Computed values

formula; symmetry; system; theory; remark; result; lab value
Ba6SSe3Te2; C2/m; -0.8% biaxial strain in the (100) plane; HSE06; -; computed Eg 2.46 eV; -
C₆FI₂N₃O₆; C2, #5; at 2 gigapascals; r2SCAN+D3(BJ); -; mean atomic volume 14.2 Å³ per atom; -
KMnSb; P4/nmm; -; SCAN; -; mean atomic volume 29.1 Å³ per atom; volume 29.00 Å³/atom (diffraction)
AuIn₂; Fm3̄m, #225; +5.4% shear deformation between [001] and [110]; PBEsol; -; shearing stress (τ) 1.487 GPa; -
HMnOI; Pmc2₁, #26; -2% (010) biaxial strain; HSE06; -; net spin moment 0.00 μB/atom; -
Ge₅Si₄C; Imm2, #44; -1.5% (001) biaxial strain; MACE-MPA-0 (machine-learned potential); -; mean atomic volume 19.2 Å³ per atom; -
ordered Hf₀.₅Zr₀.₅Mo₂O₈; C2, #5; +0.5% (001) biaxial strain; PBEsol; -; "optical transition energy (median) 6.377 eV; E(ε) − E(0) 0.278 meV atom⁻¹; mean biaxial stress (tension positive) 0.973 GPa"; -
NbCr₂Se₅S; Cm, #8; +0.5% [010] uniaxial strain; PBEsol+DMFT; -; "maximum long-time d-shell magnetic moment in the paramagnetic phase 2.786 μ_B; largest instantaneous d-electron local moment 3.119 μ_B"; -
CuAuSn; I4/mmm, #139; uniaxial ε_[100] = +3.6%, ε⊥ = 0; PBEsol; -; "electronic density of states near the Fermi level (within about 0.2 eV) 0.306 states/eV per atom; E(ε) − E(0) 9.306 meV atom⁻¹; σ (uniaxial, tension positive) 4.469 GPa"; -
Nb₂Ti₃Mo₄; P3̄m1, #164; -; HSE06; -; electronic density of states near the Fermi level (within about 0.2 eV) 0.741 states/eV per atom; -
YScTi₄Co₂; Pm, #6; -; PBEsol; -; mean atomic volume 17.1 Å³ per atom; -
Sn4SiGe3; R3m; +1.5% uniaxial strain along [0001]; optB88-vdW; -; computed Eg 0.00 eV; -
Mg₂ZnO₃; I4/mmm, #139; +1% (100) biaxial strain; rigid-ion Morse (force field); -; "E(ε) − E(0) 2.003 meV atom⁻¹; mean biaxial stress (tension positive) 3.402 GPa"; -
W₆PtAl; Pm3̄, #200; -; HSE06; -; computed Eg 0.00 eV; -
Ta₅Mn₂; C2/m, #12; -; MACE-MPA-0 (machine-learned potential); -; bulk modulus B 248 GPa; -
Pb2HgSeTe2; Imm2; -; vdW-DF-cx; -; mean atomic volume 30.4 Å³ per atom; -
Ag2Cu3; R-3m; -; PET-OMat-S (machine-learned potential); without LO-TO splitting; maximum zone-center phonon frequency (no LO-TO splitting) 234 cm^-1; -
h-WO₃; P6/mmm, #191; -1% (112̄0) biaxial strain; DD-RSH-CAM; -; computed Eg 2.02 eV; WO3 (P6/mmm): band gap 2.81 eV (nanostructure, UV-vis diffuse reflectance)
Ta₆FeSb₂; P6̄2m, #189; -; HSE06; doubtful: the reference from which the result counts may be unsound; heat of formation 0.02 eV atom⁻¹; -
KMnCl3; Pm-3m; -1% biaxial strain in the (111) plane; PBEsol; doubtful; effective mass of electrons 2.52 m₀; -
LaLuTa2N4O2; Fmm2; -; HSE06; -; "onset of the high-absorption region (α ≥ 10/μm) 2.500 eV; reflectivity at 589 nm 28.59 %; refractive index at 589 nm 3.299; absorption index k at 589 nm 0.004; refractive index at 193 nm 2.129; absorption index k at 193 nm 1.488"; -
Ni₃PtAu₂Cu₉; Cm, #8; -; HSE06; doubtful: it includes the strain energy of another functional's geometry; heat of formation 0.02 eV atom⁻¹; -
C₂₀H₁₄N₂S₆; P2₁/c, #14; -; HSE06+D3(BJ); without LO-TO splitting; maximum zone-center phonon frequency (no LO-TO splitting) 3222 cm^-1; -
Pb3Cd2S2Te3; Cm; -; r2SCAN; -; orientationally averaged effective hole mass (harmonic average) 0.301 m₀; -
TiNb₁₅; Pm3̄m, #221; +1.6% (110) biaxial strain; PET-OMAD-S (machine-learned potential); -; mean atomic volume 17.6 Å³ per atom; -
Fe₄PdPtB₄; P4/m, #83; AFM, alternating (001) planes; HSE06; doubtful: it includes the strain energy of another functional's geometry; E − EFM (reference started ferromagnetic) -32.44 meV per Fe atom; -
Ti7FeN2; Fm-3m; -; PBEsol+SOC; not the ground state; "electronic density of states near the Fermi level (within about 0.2 eV) 0.901 states/eV per atom; maximum spin magnetic moment on a single atom 2.307 μ_B; largest absolute orbital contribution to an atom's magnetic moment 0.059 μ_B"; -
HP3-SiS₂; -; at 6 gigapascals; PBEsol; -; mean atomic volume 18.4 Å³ per atom; SiS2 (I-42d) at ambient pressure: volume 21.34 Å³/atom (diffraction)
Ca₂MnMoO₆; I4/m, #87; -; AM05+SOC; doubtful; "electronic density of states near the Fermi level (within about 0.2 eV) 0.338 states/eV per atom; maximum spin magnetic moment on a single atom 2.292 μ_B; largest absolute orbital contribution to an atom's magnetic moment 0.041 μ_B"; -
C₁₂H₁₀CuN₁₂; P1̄, #2; -; LDA; -; computed Eg 0.69 eV; -
Cd2As2O7; P-1; on the lattice of Mg2As2O7; PBEsol; -; effective mass of electrons 0.30 m₀; -
MnI₂; C2/m, #12; -; r2SCAN+rVV10; doubtful; effective mass of electrons 1.24 m₀; -